First-principles data

formula & symmetry & system & measured & method & remark & result \\
\hline
MgAs$_{2}$O$_{6}$ & C2/m & - & - & PBEsol & - & computed smallest direct gap 2.740 eV \\
PdBaSi$_{3}$ & Fmm2 & - & - & vdW-DF2 & - & density of states within about 0.4 eV of the Fermi level 0.398 states/eV per atom \\
GaRu$_{2}$YSi & I4mm & - & - & PBEsol & - & lowest optical phonon at the zone centre (negative if imaginary) 93.57 cm⁻¹; resistivity from phonons at 300 K (in the basal plane) 33.66 μΩ cm; resistivity from phonons at 300 K (along c) 168.8 μΩ cm; electron-phonon coupling constant λ 0.275; electrons' mean free path at 300 K 5.444 nm \\
fluorite-type Sn$_{2}$Pt & - & - & - & PBEsol & - & bulk modulus 109 GPa \\
wurtzite gallium nitride & - & under +4.5% shear between [0001] and [1-100] & unstrained GaN (wurtzite, P63mc): band gap = 3.4 eV (at Γ) & LDA & - & computed band gap 1.92 eV \\
NbVMo2 & F-43m & - & - & PBEsol & - & elastic constant C44 61.87 GPa; Drude plasma energy (mean over directions) 7.722 eV; resistivity times mean free path, ρλ (mean over directions) 6.345 10⁻¹⁶ Ω m²; Poisson's ratio (Hill average) 0.343; longitudinal speed of sound in a polycrystal 6.152 km/s; transverse speed of sound in a polycrystal 3.007 km/s \\
NbTe2 & R3m & - & NbTe2 (C2/m): volume = 26.20 Å³/atom (diffraction) & r2SCAN+rVV10 & - & volume 27.3 Å³/atom \\
Pt$_{4}$Ir & I4/m & - & - & PET-OMat-S (machine-learned potential) & without LO-TO splitting & top optical phonon 165 cm-1 \\
Mg2TeSe & P-4m2 & - & - & PET-OMAD-S (machine-learned potential) & - & bulk modulus 38 GPa \\
Al$_{3}$AgAs$_{2}$Se$_{2}$ & P-4m2 & - & - & PBEsol & - & computed band gap 1.00 eV \\
Zn$_{2}$Au$_{2}$SrMg & P-3m1 & - & - & PBEsol & - & volume 20.6 Å³/atom \\
PbLaO$_{2}$Br & I4mm & ε$_{biax}$ = +2% in the (001) plane, all other strains zero & - & r²SCAN & without LO-TO splitting & top optical phonon 417 cm-1 \\